DFT results

We ran PBE on Cd2MnTiO6 (R3) and found that its maximum magnetic moment on an individual atom is 2.42 Bohr magnetons, its Js is 0.00 T and its ferromagnetic stabilization energy relative to the lowest competing magnetic order is -1 meV per magnetic atom.
We ran r2SCAN on KMn2AsS (I4mm) and found that its maximum magnetic moment on an individual atom is 3.90 Bohr magnetons, its Js is 0.00 T and its ferromagnetic stabilization energy relative to the lowest competing magnetic order is -498 meV per magnetic atom.
We ran r2SCAN on Li3Eu4As3F2 (R3m) (remark: the magnetic order is undecided) and found that its maximum magnetic moment on an individual atom is 6.87 Bohr magnetons, its Js is 1.31 T, its Fermi-level spin polarization magnitude is 100 % and its ferromagnetic stabilization energy relative to the lowest competing magnetic order is 1 meV per magnetic atom.
When TiFe6Ga6 (C2/m) is calculated with r2SCAN, the maximum magnetic moment on an individual atom is 2.59 Bohr magnetons, the Js is 0.87 T, the Fermi-level spin polarization magnitude is 10 % and the ferromagnetic stabilization energy relative to the lowest competing magnetic order is 66 meV per magnetic atom.
We ran r2SCAN on Co21B6Sb2 (Fm-3m) (remark: the magnetic order is undecided) and found that its maximum magnetic moment on an individual atom is 2.11 Bohr magnetons, its Js is 1.00 T and its Fermi-level spin polarization magnitude is 40 %.
When NaW2O6 (P4/m) is calculated with r2SCAN+U (remark: the magnetic order is undecided), the maximum magnetic moment on an individual atom is 0.22 Bohr magnetons, the Js is 0.03 T and the Fermi-level spin polarization magnitude is 16 %.
When CsNi8Bi8 (P4/m) is calculated with r2SCAN+rVV10 (remark: the magnetic order is undecided), the maximum magnetic moment on an individual atom is 0.42 Bohr magnetons.
When BaPbLaFeO6 (P-1) is calculated with r2SCAN+U, the maximum magnetic moment on an individual atom is 3.95 Bohr magnetons, the Js is 0.00 T and the ferromagnetic stabilization energy relative to the lowest competing magnetic order is -66 meV per magnetic atom.
We ran r2SCAN on Bi4Co3TcO12 (Pmm2) (remark: the magnetic order is undecided) and found that its maximum magnetic moment on an individual atom is 2.62 Bohr magnetons and its Js is 0.17 T.
When Zr3Co4Sn (Im-3m) is calculated with r2SCAN, the maximum magnetic moment on an individual atom is 1.39 Bohr magnetons, the Js is 0.37 T, the Fermi-level spin polarization magnitude is 77 % and the ferromagnetic stabilization energy relative to the lowest competing magnetic order is 88 meV per magnetic atom.
When Li3Fe2SnO6 (P-1) is calculated with r2SCAN+U, the maximum magnetic moment on an individual atom is 3.73 Bohr magnetons, the Js is 0.00 T and the ferromagnetic stabilization energy relative to the lowest competing magnetic order is -2 meV per magnetic atom.
When Ni3TeO6-type Mn2ScSbO6 is calculated with r2SCAN, the maximum magnetic moment on an individual atom is 4.11 Bohr magnetons, the Js is 0.00 T and the ferromagnetic stabilization energy relative to the lowest competing magnetic order is -31 meV per magnetic atom. When Mn2ScSbO6 (R3) is measured, the ordered moment is 4.62 μB (for Mn, 4 K, neutron powder diffraction).
When Co2OsPd2 (P4/mmm) is calculated with r2SCAN, the maximum magnetic moment on an individual atom is 2.25 Bohr magnetons, the Js is 0.45 T, the Fermi-level spin polarization magnitude is 21 % and the ferromagnetic stabilization energy relative to the lowest competing magnetic order is -26.2 meV per magnetic atom.
We ran r2SCAN on KCrI3 (Pnma) and found that its maximum magnetic moment on an individual atom is 3.76 Bohr magnetons, its Js is 0.26 T and its ferromagnetic stabilization energy relative to the lowest competing magnetic order is 12 meV per magnetic atom.
When CsFeF3 (C2/m) is calculated with r2SCAN+U, the maximum magnetic moment on an individual atom is 3.47 Bohr magnetons, the Js is 0.28 T and the ferromagnetic stabilization energy relative to the lowest competing magnetic order is -14 meV per magnetic atom. When CsFeF3 (6H hexagonal perovskite, P63/mmc) is measured, the saturation moment per atom is 0.262 μB (4.2 K).
When CrMoN2 (R3m) is calculated with r2SCAN, the maximum magnetic moment on an individual atom is 2.52 Bohr magnetons, the Js is 0.00 T, the Fermi-level spin polarization magnitude is 0.0 % and the ferromagnetic stabilization energy relative to the lowest competing magnetic order is -188 meV per magnetic atom.
We ran r2SCAN on Lu3Mg2CrS8 (R-3m) and found that its maximum magnetic moment on an individual atom is 2.84 Bohr magnetons, its Js is 0.00 T and its ferromagnetic stabilization energy relative to the lowest competing magnetic order is -5 meV per magnetic atom.
We ran r2SCAN+rVV10 on Cs2Cu3SnF12 (R-3m) (remark: the magnetic order is undecided) and found that its maximum magnetic moment on an individual atom is 0.76 Bohr magnetons, its Js is 0.04 T and its ferromagnetic stabilization energy relative to the lowest competing magnetic order is -32 meV per magnetic atom. As measured, Cs2Cu3SnF12 (monoclinic low-temperature phase, P21/c) has an ordered moment of 0.52 μB (for Cu, 10 K, neutron powder diffraction).
When GdOF (R-3m) is calculated with PBE, the maximum magnetic moment on an individual atom is 6.80 Bohr magnetons, the Js is 0.00 T and the ferromagnetic stabilization energy relative to the lowest competing magnetic order is -4.2 meV per magnetic atom.
When Sr3CrO5 (Pmmn) is calculated with r2SCAN+U (remark: the magnetic order is undecided), the maximum magnetic moment on an individual atom is 1.66 Bohr magnetons, the Js is 0.00 T, the Fermi-level spin polarization magnitude is 0.0 % and the ferromagnetic stabilization energy relative to the lowest competing magnetic order is -3 meV per magnetic atom.
When CaAlOsO5 (C2/c) is calculated with r2SCAN+rVV10, the maximum magnetic moment on an individual atom is 1.21 Bohr magnetons, the Js is 0.00 T and the ferromagnetic stabilization energy relative to the lowest competing magnetic order is -216 meV per magnetic atom.
When CaNi3Mn4O8 (R-3m) is calculated with r2SCAN, the maximum magnetic moment on an individual atom is 4.14 Bohr magnetons, the Js is 0.28 T and the ferromagnetic stabilization energy relative to the lowest competing magnetic order is -122 meV per magnetic atom.
When A15 Nb3Sn (Pm-3n) is calculated with r2SCAN, the maximum magnetic moment on an individual atom is 0.10 Bohr magnetons, the Js is 0.08 T, the Fermi-level spin polarization magnitude is 19 % and the ferromagnetic stabilization energy relative to the lowest competing magnetic order is 1.5 meV per magnetic atom.
When CrV(PO4)2F2 (P-1) is calculated with r2SCAN+U (remark: the magnetic order is undecided), the maximum magnetic moment on an individual atom is 2.40 Bohr magnetons, the Js is 0.21 T and the ferromagnetic stabilization energy relative to the lowest competing magnetic order is 0.0 meV per magnetic atom.
We ran r2SCAN+U on La2CoO4 (Ibam) (remark: the magnetic order is undecided) and found that its maximum magnetic moment on an individual atom is 2.49 Bohr magnetons, its Js is 0.26 T and its ferromagnetic stabilization energy relative to the lowest competing magnetic order is 0.0 meV per magnetic atom. Experimentally, La2CoO4 (Cmce) has an ordered moment of 2.9 μB (for Co).
We ran r2SCAN on GdBO3 (P21/c) and found that its maximum magnetic moment on an individual atom is 6.87 Bohr magnetons, its Js is 0.00 T and its ferromagnetic stabilization energy relative to the lowest competing magnetic order is -1 meV per magnetic atom. Experimentally, GdBO3 (C2/c) has a saturation moment per atom of 1.32 μB (powder, 2 K, magnetisation saturated in 9 T).
We ran r2SCAN on YbBeSi (P63/mmc) and found that its maximum magnetic moment on an individual atom is 0.28 Bohr magnetons, its Js is 0.00 T and its Fermi-level spin polarization magnitude is 84 %.
We ran r2SCAN on K9Rh2O9 (C2/m) and found that its maximum magnetic moment on an individual atom is 1.30 Bohr magnetons, its Js is 0.00 T and its ferromagnetic stabilization energy relative to the lowest competing magnetic order is -25 meV per magnetic atom.
When ScCo4Si2 (P42/mnm) is calculated with r2SCAN, the maximum magnetic moment on an individual atom is 1.52 Bohr magnetons, the Js is 0.74 T and the Fermi-level spin polarization magnitude is 29 %.
When ScV3O5 (Cm) is calculated with r2SCAN+U (remark: the magnetic order is undecided), the maximum magnetic moment on an individual atom is 2.05 Bohr magnetons, the Js is 0.00 T and the ferromagnetic stabilization energy relative to the lowest competing magnetic order is -218.4 meV per magnetic atom.
We ran r2SCAN+U on CsCoO2 (Pna21) and found that its maximum magnetic moment on an individual atom is 2.68 Bohr magnetons, its Js is 0.00 T and its ferromagnetic stabilization energy relative to the lowest competing magnetic order is -276 meV per magnetic atom. Measurements on CsCoO2 (Cmce) find an ordered moment of 2.628 μB (for Co, 300 K, neutron powder diffraction).
We ran r2SCAN+rVV10 on BaFeON (Cmcm) and found that its maximum magnetic moment on an individual atom is 3.06 Bohr magnetons, its Js is 0.00 T and its ferromagnetic stabilization energy relative to the lowest competing magnetic order is -702.8 meV per magnetic atom.